Computed values

Al2Ba3O9W (P-3m1)
functional: r²SCAN
frequency of the lowest Γ-point optical mode (negative values denote imaginary frequencies): 92.07 1/cm

GeSi7TaW3 (P4mm)
functional: PET-MAD-S 1.6 (machine-learned potential)
frequency of the lowest Γ-point optical mode (negative values denote imaginary frequencies): 82.00 1/cm

Fe2Ni (Fd-3m)
functional: PET-OMat-S (machine-learned potential)
frequency of the lowest Γ-point optical mode (negative values denote imaginary frequencies): 70.03 1/cm

strontium stannate (C2/m)
functional: r²SCAN
frequency of the lowest Γ-point optical mode (negative values denote imaginary frequencies): 95.29 1/cm
mean phonon thermal conductivity κ_ph at a temperature of 300 K: 6.100 W/m·K
average κ_L at 300 K (isotopically pure): 6.122 W/m·K
experimental value: SrSnO3 (Pnma): thermal conductivity = 4.5 W/(m K) (polycrystal, 295 K)

Mn3Pt2 (P4/mmm), -1% uniaxial strain along [100]
functional: PET-OMat-S (machine-learned potential)
remark: not the ground state
frequency of the lowest Γ-point optical mode (negative values denote imaginary frequencies): 42.30 1/cm

TeTi2 (P6_3/mmc), on the lattice of Pt2Te
functional: PBEsol
frequency of the lowest Γ-point optical mode (negative values denote imaginary frequencies): -68.97 1/cm

Be2HgS4Zn (P-42m), +1% biaxial strain in the (001) plane, other dimensions held
functional: r²SCAN
frequency of the lowest Γ-point optical mode (negative values denote imaginary frequencies): 66.86 1/cm
one-third of the trace of the high-frequency dielectric tensor: 5.883
directionally averaged long-wavelength refractive index: 2.425
linear birefringence (e-ray index minus o-ray index): 0.055

ordered GeS0.5Se1.5 (C2)
functional: LDA
frequency of the lowest Γ-point optical mode (negative values denote imaginary frequencies): 48.24 1/cm